cubic BaF2, +2.4% strain applied along the [001] axis by PBEsol → V/N 20 Å^3/atom; vs experimental value: unstrained BaF2 (Fm-3m): volume = 19.86 Å³/atom (diffraction)
rock-salt SbSc (#225), 4.5 GPa by LDA → V/N 22 Å^3/atom; vs experimental value: SbSc (Fm-3m) at ambient pressure: volume = 24.87 Å³/atom (diffraction)
D022 TiAl3 (I4/mmm) by PBEsol → V/N 16 Å^3/atom
Ti2Cd (I4/mmm), +0.8% biaxial strain in the (001) plane by PBEsol → V/N 18 Å^3/atom; vs experimental value: unstrained Ti2Cd (I4/mmm): volume = 18.36 Å³/atom (diffraction)
InTe-II, ε_biax = -3% in the (111) plane by vdW-DF-C09 → V/N 29 Å^3/atom; vs experimental value: unstrained InTe (Fm-3m): volume = 29.22 Å³/atom (diffraction)
half-Heusler NbRuSb (#216) by LDA → V/N 19 Å^3/atom
B1 HLi, 20 GPa by PBEsol → V/N 6 Å^3/atom; vs experimental value: HLi (Fm-3m) at ambient pressure: volume = 8.45 Å³/atom (diffraction)
2H-AlN, 4.5 GPa by PBEsol → V/N 10 Å^3/atom; vs experimental value: AlN (P63mc) at ambient pressure: volume = 10.43 Å³/atom (diffraction)
AuCd-type MoPt by LDA → V/N 15 Å^3/atom
CuZn (#51) by LDA → V/N 12 Å^3/atom; vs experimental value: CuZn (Pm-3m): volume = 12.77 Å³/atom (diffraction)
Hf (#225) by PBEsol → V/N 21 Å^3/atom; vs experimental value: Hf (P63/mmc): volume = 22.38 Å³/atom (diffraction)
zinc-blende CdTe (#216) by PBE → V/N 36 Å^3/atom; vs experimental value: volume = 34.01 Å³/atom (diffraction)
fcc Ir (Fm-3m) by PBEsol → V/N 14 Å^3/atom; vs experimental value: volume = 14.15 Å³/atom (diffraction)
cubic perovskite CaCl3Cs (#221) by r2SCAN → V/N 32 Å^3/atom
BNbTi (#156) by PET-MAD-S 1.6 (machine-learned potential) → V/N 14 Å^3/atom
B6Y (#221) by PET-MAD-S 1.6 (machine-learned potential) → V/N 10 Å^3/atom